## ZnWO4 (space group P2/c), on the r2SCAN structure
r2SCAN with independent particles and HSE06's gap, at 589 nm results
index of refraction (n): 2.29
birefringence Δn: 0.153
expt.: refractive index = 2.19 (single crystal, at 633 nm)

## CsCl-type TlBr (space group Pm-3m)
rev-vdW-DF2 results
elastic modulus C33: 41.3 GPa
elastic modulus C44: 9.7 GPa
elastic modulus C66: 9.7 GPa
expt.: C44 = 7.56 GPa (cubic, single crystal, 293 K)

## pyrite FeS2
PBE+U results
ε(0): 13
expt.: static permittivity = 24.11

## L12 YPd3 (space group #221)
BEEF-vdW, with its ensemble's spread results
formation energy per atom: -0.9 eV/atom
expt.: formation enthalpy = -316 kJ/mol (direct synthesis calorimetry)

## rock-salt TaC (space group #225)
PET-MAD (a learned potential that was trained on r2SCAN), at its own relaxed structure and not DFT's results
volume: 11 Å³/atom
expt.: volume = 11.04 Å³/atom (diffraction)

## tetragonal LaOCl
optB86b-vdW results
formation energy per atom: -3.4 eV/atom
expt.: formation enthalpy = -1011 kJ/mol

## hexagonal Sc5Pb3 (space group #193)
AM05 results
a-axis length: 8.456 Å
c lattice constant: 6.104 Å
expt.: a = 8.467, c = 6.158 Å (diffraction)

## marcasite RuP2
HSE06 hybrid DFT results
volume: 14 Å³/atom
expt.: volume = 14.42 Å³/atom (diffraction)

## EuIr2Si2 (space group I4/mmm)
r2SCANh results
formation energy per atom: -1.1 eV/atom

## CrSi (space group P213)
HSEsol results
magnetization M: 0.3 μ_B/atom

## hexagonal LuCo3B2 (space group #191)
r2SCAN0 results
formation energy per atom: -0.3 eV/atom

## AlSb (space group F-43m)
PBE+D3 results
maximum phonon frequency at Γ with the non-analytical term correction: 333 1/cm
ω_LO(Γ): 333 1/cm
expt.: zone-centre LO phonon = 340 cm⁻¹ (300 K)

## orthorhombic Cs2ZnGe3Te8 (space group #19)
vdW-DF2 results
volume: 41 Å³/atom
expt.: volume = 35.86 Å³/atom (293 K, diffraction)

## demicheleite-(Br) (BiSBr) (space group #62)
PBE0 results
volume: 30 Å³/atom
expt.: volume = 26.00 Å³/atom (diffraction)

## La3Se4 (space group I-43d)
DFT (PBEsol) results
magnetization M: 0.0 μ_B/atom

## tetragonal BiOCl
r2SCAN+rVV10 results
a-axis length: 3.887 Å
c lattice constant: 7.377 Å
expt.: a = 3.898, c = 7.395 Å (tetragonal)